Simulation summary

* Th2S3-type dititanium trioxide: GFN1-xTB (tight binding) volume 8.9 Å³ per atom [experiment: Ti2O3 (R-3c): volume = 10.44 Å³/atom (diffraction)]
* disodium sulfide in P63/mmc: MACE-MPA-0 (machine-learned potential) volume 20.9 Å³ per atom [experiment: Na2S (Fm-3m): volume = 23.39 Å³/atom (diffraction)]
* Ba2AgSi3 in Fddd, +2.4% uniaxial strain along [001]: PBE volume 27.2 Å³ per atom [experiment: unstrained Ba2AgSi3 (Fddd): volume = 26.30 Å³/atom (diffraction)]
* LiNbO3-type manganese metastannate, -2% biaxial strain in the (0001) plane: rigid-ion Morse (force field) volume 11.5 Å³ per atom [experiment: unstrained MnSnO3 (R-3): volume = 12.02 Å³/atom (diffraction)]